DFT results

We ran r2SCAN on HfAlAcCaO6 (space group #4) and found that its mean atomic volume is 12.2 Å³ per atom.
When V2O5 (space group #12) is calculated with r2SCAN, the mean atomic volume is 12.8 Å³ per atom. Experiment gives it a volume of 12.42 Å³/atom (diffraction).
When Bi15Ni26S16 (space group #1) is calculated with r2SCAN+rVV10, the mean atomic volume is 17.6 Å³ per atom.
We ran r2SCAN+rVV10 on Sn2HfLa2Pb6Te13 (space group #2) and found that its mean atomic volume is 35.6 Å³ per atom.
We ran r2SCAN on Mg45ScNd12 (space group #166) and found that its mean atomic volume is 25.9 Å³ per atom.
We ran HSE06 on InBO3 (space group #182) and found that its mean atomic volume is 10.6 Å³ per atom. Experimentally, InBO3 (R-3c) has a volume of 10.36 Å³/atom (296 K, diffraction).
When Zn2Pd (space group #180) is calculated with r2SCAN, the mean atomic volume is 14.0 Å³ per atom.
When WSn3Te3Se2 (space group #7) is calculated with HSE06+D3, the mean atomic volume is 25.9 Å³ per atom.
When Bi2Se3 (space group #186) is calculated with r2SCAN+rVV10, the mean atomic volume is 29.3 Å³ per atom. In the lab, Bi2Se3 (R-3m) shows a volume of 28.38 Å³/atom (diffraction).
When Ir2FeTi (space group #225) is calculated with r2SCAN, the mean atomic volume is 14.1 Å³ per atom.
We ran HSE06 on MgSb2O4 (space group P42/mbc) and found that its mean atomic volume is 15.5 Å³ per atom.
We ran r2SCAN+rVV10 on Ga2Lu2SrOS6 (space group #149) and found that its mean atomic volume is 23.6 Å³ per atom.
We ran r2SCAN+rVV10 on Al2NiY (space group #63) and found that its mean atomic volume is 17.6 Å³ per atom.
When AgBaPoF (space group #129) is calculated with r2SCAN+rVV10, the mean atomic volume is 25.6 Å³ per atom.
We ran r2SCAN+U on Ti3V2WP6O24 (space group #146) and found that its mean atomic volume is 12.5 Å³ per atom.
We ran r2SCAN+rVV10 on CuAu-ordered GaCuS2 (space group #115) and found that its mean atomic volume is 18.4 Å³ per atom. In the lab, GaCuS2 (I-42d) shows a volume of 18.72 Å³/atom (diffraction).
When Hf4N5H2 (space group P-3m1) is calculated with PBEsol, the mean atomic volume is 10.5 Å³ per atom.
We ran r2SCAN on HfLu2CO2 (space group #194) and found that its mean atomic volume is 13.0 Å³ per atom.
When Mn2As (space group #166) is calculated with r2SCAN, the mean atomic volume is 16.3 Å³ per atom. Experimentally, Mn2As (P4/nmm) has a volume of 14.86 Å³/atom (diffraction).
When SnO (space group #130) is calculated with HSE06+D3, the mean atomic volume is 18.9 Å³ per atom. Experimentally, SnO (P4/nmm) has a volume of 17.48 Å³/atom (diffraction).
We ran r2SCAN+U on V3As2O9 (space group #100) and found that its mean atomic volume is 13.1 Å³ per atom.
We ran r2SCAN on Cu18Au6TlTe (space group Amm2) and found that its mean atomic volume is 14.6 Å³ per atom.
When Al2RbSbTe2 (space group #115) is calculated with optB86b-vdW, the mean atomic volume is 32.9 Å³ per atom.
We ran r2SCAN on Ac2ThV2N6 (space group I4/mmm) and found that its mean atomic volume is 14.2 Å³ per atom.